Simulation summary

At the r2SCAN level, cubic double perovskite Ba2YNbO6 ((111) biaxial strain, ε = -0.5%) shows a lowest optical phonon at the zone centre (negative if imaginary) of -82.78 cm⁻¹. At the r2SCAN level, Th3Si2 (thorium silicide) [No. 127] ((100) biaxial strain, ε = -1%) shows a lowest optical phonon at the zone centre (negative if imaginary) of 66.09 cm⁻¹. At the SevenNet-l3i5 (machine-learned potential) level, CdZnSn2O6 [R3] shows an elastic constant C44 of 20.73 GPa, a Poisson's ratio (Hill average) of 0.370, a longitudinal speed of sound in a polycrystal of 5.185 km/s, a transverse speed of sound in a polycrystal of 2.357 km/s and an elastic Debye temperature of 338.8 K. At the r2SCAN+D3(BJ)-ATM level, Nb4TiCN4 [No. 160] (at a pressure of 7.5 GPa) shows a volume of 10.3 Å³/atom. According to AM05, FeB-type TiSi [Pnma] (+1.5% uniaxial strain along [001]) has a volume of 14.6 Å³/atom. At the PBE0 level, PbCdSSe [No. 156] shows a theoretical smallest direct gap of 2.612 eV. According to PBEsol, moissanite-6H (SiC) (under uniaxial strain of +3% in the [0001] direction) has a volume of 10.7 Å³/atom. In experiments on unstrained SiC (6-layer polytype, P63mc), the volume is 10.36 Å³/atom (diffraction). According to r2SCAN, NaMoO3 [Pm-3m] (remark: doubtful) has a density of states within about 0.2 eV of the Fermi level of 0.210 states/eV per atom. At the HSE06@PBE level, GeSi2N4 [No. 6] ((100) biaxial strain, ε = -3%) shows a theoretical smallest direct gap of 5.471 eV. According to PBE, a 2D slab of MoO3 (molybdenum oxide) (uniaxial ΔL/L0 = -1% along the in-plane direction orthogonal to a shortest lattice vector) has an electron affinity of 6.70 eV. At the PBEsol level, rock-salt LaTe [No. 225] ((110) biaxial strain, ε = -0.75%) shows a density of states within about 0.2 eV of the Fermi level of 0.670 states/eV per atom, a mean Fermi velocity of 6.597 10⁵ m/s, an energy relative to the unstrained cell of 1.128 meV/atom and a mean in-plane stress, positive in tension of -0.737 GPa. According to PBE, In4Ga4N3As5 [No. 156] has a density of states within about 0.4 eV of the Fermi level of 0.093 states/eV per atom. At the BLYP level, a sheet of Mo2ReS6 shows a work function of 4.02 eV. According to MACE-MPA-0 (machine-learned potential), AuAsS [No. 62] (remark: doubtful: it relaxed to a cell whose proportions differ from the given one's by over 8%) has a lowest optical phonon at the zone centre (negative if imaginary) of 19.59 cm⁻¹. At the PBE level, ordered Zr0.5Hf0.5O2 [No. 13] shows an electron effective mass of 0.64 m_e. According to HSE06@PBE, MgHf2O5 (magnesium hafnium oxide) [No. 63] (at a pressure of 2.5 GPa) has a theoretical smallest direct gap of 6.605 eV. According to PBEsol, intermetallic Ta4Mo2RuCo [No. 166] ((0001) biaxial strain, ε = +2%) has a magnetic moment of 0.14 μB/atom. At the HSE06 level, ScBiO2Te [No. 107] shows a theoretical smallest direct gap of 2.202 eV. At the PBEsol level, a 2D slab of Nb3S4Se2 shows a density of states within about 0.2 eV of the Fermi level of 0.777 states/eV per atom. At the HSE06@PBE level, ordered Mg0.5Zn0.5Sn0.5Ge0.5O3 [No. 146] shows a theoretical band gap of 4.16 eV. According to GW (G0W0 from PBE), AlScInN3 (aluminum scandium indium nitride) [No. 156] has a theoretical band gap of 2.75 eV. At the LDA level, awaruite (Ni3Fe) shows a formation energy of -0.07 eV/atom. At the HSEsol level, ScInN2 [R-3m] (at 6 GPa) shows a theoretical smallest direct gap of 3.722 eV. At the PET-OMAD-S+D3(BJ) (machine-learned potential) level, rhombohedral AlF3 (at a pressure of 8 GPa) shows a volume of 9.3 Å³/atom. When AlF3 (R-3c) at ambient pressure is measured, the volume is 10.90 Å³/atom (diffraction).